Computed values

Q: What does PBEsol give for Sn4CdPbS2Te4 in Cm?
A: The lowest Γ-point phonon frequency excluding acoustic modes (imaginary reported as negative) is 30.58 cm^-1.

Task: estimate the r2SCAN result for Ta2ZnAl in I4/mmm.
Answer: V/N 16 Å³/atom

Q: What does MACE-MPA-0 (machine-learned potential) give for AlRhIrTa in R3m?
A: The ω_max(Γ) of the simulation cell is 274.2 cm^-1.

Q: What does r2SCAN give for Al2HF5 in C2?
A: The mean interatomic distance between hydrogen and its 2 nearest neighbouring atoms is 1.706 Å and the mean interatomic distance between fluorine and its 2 nearest neighbouring atoms is 1.803 Å.

Task: estimate the r2SCAN result for CuAg3 in Pm-3m (remark: without LO-TO splitting).
Answer: highest phonon wavenumber at q = 0 (without LO–TO splitting) 182 cm^-1

Q: What does PBEsol give for Ba2AgN in R3m?
A: The θD^el is 168.4 K.

Task: estimate the RS-DDH result for Na3Ag2AuCl6 in C2/m.
Answer: theoretical bandgap energy 6.2 eV

Task: estimate the rVV10 result for Sn2ZrS2Se4 in P3m1 (remark: doubtful: the gap is so narrow that the bands may be inverted).
Answer: mh* (harmonic average over directions) 0.288 m_e

Task: estimate the G0W0+BSE result for La2BaO4 in Cmcm.
Answer: refractive index n at 589 nm with electron-hole interaction 2.110

Q: What does optB88-vdW give for Ti3NbSi4 in Pm?
A: The V/N is 15 Å³/atom.

Task: estimate the r2SCAN result for PtZrSi2 in R-3m.
Answer: V/N 16 Å³/atom

Q: What does LDA give for 2H-GaS?
A: The V/N is 20 Å³/atom.
In experiments on it, the volume is 21.57 Å³/atom (diffraction).

Q: What does PBEsol give for ScCuSe2 in P4/mmm (remark: without LO-TO splitting)?
A: The highest phonon wavenumber at q = 0 (without LO–TO splitting) is 251 cm^-1.

Task: estimate the SCAN+rVV10 result for Cr3N2 in R-3m (under uniaxial strain of -2.4% in the [1-100] direction).
Answer: theoretical bandgap energy 0.0 eV

Task: estimate the PBEsol result for Cu2YLa in P4/mmm (remark: without LO-TO splitting).
Answer: highest phonon wavenumber at q = 0 (without LO–TO splitting) 153 cm^-1

Task: estimate the rMS-RPBEl result for SnPb2MgSe4 in C2/m (under 3 GPa pressure).
Answer: V/N 26 Å³/atom

Task: estimate the PBEsol+SOC result for Ga4Fe4SiGe in C2/m (remark: not the ground state; doubtful: it includes the strain energy of another functional's geometry).
Answer: mixing enthalpy with respect to P-3m1 Fe2Ga2Ge and P-3m1 Fe2Ga2Si 18.29 meV atom⁻¹

Task: estimate the MACE-MPA-0 (machine-learned potential) result for MgCd3O4 in Pmmm.
Answer: lowest Γ-point phonon frequency excluding acoustic modes (imaginary reported as negative) 28.48 cm^-1

Q: What does PBEsol give for AlLi2F6 in P-3m1?
A: The N(E) within ~0.2 eV of EF is 1.456 states/eV per atom, the elastic modulus C11 is 52.27 GPa, the elastic modulus C12 is 31.34 GPa, the elastic modulus C13 is -0.73 GPa, the elastic modulus C33 is 0.67 GPa and the elastic modulus C44 is -0.60 GPa.

Q: What does HSE06 give for Cu2HgSiSe4 in I-42m?
A: The theoretical bandgap energy is 1.0 eV.

Task: estimate the PBEsol result for HfAsSb in P4/nmm (remark: without LO-TO splitting).
Answer: highest phonon wavenumber at q = 0 (without LO–TO splitting) 220 cm^-1

Task: estimate the evGW0@r2SCAN result for β-Ge3N4 in P6_3/m (ε_biax = -2% in the (10-10) plane).
Answer: theoretical lowest direct bandgap 4.408 eV

Task: estimate the HSE06 result for Ba2GaSi5In2 in Amm2.
Answer: theoretical bandgap energy 0.0 eV

Q: What does PBEsol give for Zn2AsN3 in Cmc2_1?
A: The incompressibility is 166 GPa.